Simulation summary

compound; symmetry; case; functional; remark; result; measured
CrGaBr6; -; sheet; HSE06; -; net magnetization 0.38 Bohr magnetons per atom; -
CuInSn2O6; Pmm2, no. 25; +2.4% strain applied along the [001] axis; LDA; -; calculated band gap 0.00 eV; -
LiFePO4; Pnma, no. 62; +1% (001) biaxial strain; PBEsol; -; net magnetization 0.57 Bohr magnetons per atom; unstrained LiFePO4 (orthorhombic olivine, Pnma): saturation moment per atom 0.6286 μB (single crystal, in a saturating field, 5 K, pulsed-field magnetization)
B20 FeSi; -; -1.6% strain applied along the [111] axis; r2SCAN; -; volume 10.6 A^3/atom; -
ZrSi5Ge6; Cm, no. 8; -; r2SCAN; -; volume 21.2 A^3/atom; -
LuScSi2O7; C2, no. 5; +1.5% (001) biaxial strain; PBEsol; -; "longest Si–X distance (X = first-shell neighbor) 1.645 Å; ε_zz (z normal to the (001) plane) -1.575 %"; -
GaAl7P8; Pm, no. 6; +2% strain applied along the [010] axis; r2SCAN; -; volume 20.7 A^3/atom; -
NaLiNb2O6; R3; +1.6% biaxial strain in the (11-20) plane, other dimensions held; PET-OMAD-S+D3(BJ) (machine-learned potential); -; "strain energy E_s 4.572 meV atom⁻¹; mean in-plane normal stress in the tension-positive convention 3.963 GPa"; -
Ta2GeSi3; Amm2, no. 38; -; LAK; -; heat of formation -0.20 eV per atom; -
InTe; -; sheet, -1% biaxial strain in its plane; LDA; -; "strain energy E_s 1.581 meV atom⁻¹; average in-plane stress (tensile positive) -0.660 N/m"; -
rutile MnF2; -; -; PBEsol+U; -; largest atomic spin magnetic moment 4.546 Bohr magnetons; ordered moment 5 μB (rutile, for Mn)
AgSrLaTeO6; F-43m, no. 216; -; PBE; -; heat of formation -1.73 eV per atom; -
AuO2; Fmmm; -1.5% biaxial strain in the (001) plane; r2SCAN+rVV10; -; volume 15.4 A^3/atom; -
Al4Se3S; P3m1, no. 156; -; LDA; -; B_0 32 GPa; -
Mg2CdZnS4; P3m1, no. 156; -; PBEsol; -; "reciprocal of the direction-averaged inverse hole effective mass 0.568 m_0; VRH shear modulus G 19.89 GPa; E_VRH 53.97 GPa; C11 90.46 GPa; C12 51.41 GPa"; -
MnGa; P4/mmm, no. 123; lattice parameters set to TiGa values; PBEsol; -; net magnetization 1.38 Bohr magnetons per atom; -
rock-salt TiN; Fm-3m; +3% biaxial strain in the (110) plane; GFN1-xTB (tight binding); without LO-TO splitting; highest-frequency Γ mode without LO–TO splitting 276 1/cm; -
Sn3SiSe8; P-3m1, no. 164; -; HSE06; -; calculated smallest direct gap 1.351 eV; -
YScIn2N4; P2/m; -; r2SCAN; doubtful; reciprocal of the direction-averaged inverse hole effective mass 0.433 m_0; -
Ta3CrFe3Ni9; P-6m2, no. 187; -; PBE; -; largest atomic spin magnetic moment 2.490 Bohr magnetons; -
Ge3C; P63mc, no. 186; +1.5% (0001) biaxial strain; GFN1-xTB (tight binding); -; calculated band gap 0.00 eV; -
Ni2SeTe; P-3m1, no. 164; -; PBE; doubtful; heat of formation -0.19 eV per atom; -
InGa3P2As2; Pmm2, no. 25; +0.5% (001) biaxial strain; PBEsol; -; "reciprocal of the direction-averaged inverse hole effective mass 0.110 m_0; strain energy E_s 0.341 meV atom⁻¹; mean in-plane normal stress in the tension-positive convention 0.552 GPa"; -
PdNb2S3Se3; Cm, no. 8; -; vdW-DF2; -; volume 23.5 A^3/atom; -
cubic Ag2O; Pn-3m, no. 224; -; revPBE; -; volume 19.4 A^3/atom; volume 17.50 Å³/atom (diffraction)
Al2PAs; P3m1; +3.6% biaxial strain in the (0001) plane, other dimensions held; GW (G0W0 from LDA); -; calculated band gap 1.79 eV; -
Mo6PtAl; Pm-3, no. 200; -; MACE-MPA-0 (machine-learned potential); -; volume 15.7 A^3/atom; -
SnSi7C8; Pm; +1.5% biaxial strain in the (001) plane; GFN1-xTB (tight binding); -; electron effective mass m* 0.61 m_0; -
TaRuCoAl; P4mm, no. 99; under 2 GPa; MACE-MPA-0 (machine-learned potential); -; min. optical phonon freq. at Γ (imag. as negative) 135.1 1/cm; -
B2 MgAu; Pm-3m; -; AM05; -; "DOS within ~0.2 eV of E_F 0.269 states/eV per atom; Fermi velocity averaged over the Fermi surface 13.33 10⁵ m/s"; -
TiVS4; P-3m1, no. 164; lattice parameters set to TiSnS4 values; PBE; -; largest atomic spin magnetic moment 1.464 Bohr magnetons; -
YTaO4; P21, no. 4; +0.8% (001) biaxial strain; PBEsol; -; "reciprocal of the direction-averaged inverse hole effective mass 2.027 m_0; strain energy E_s 1.528 meV atom⁻¹; mean in-plane normal stress in the tension-positive convention 2.832 GPa"; -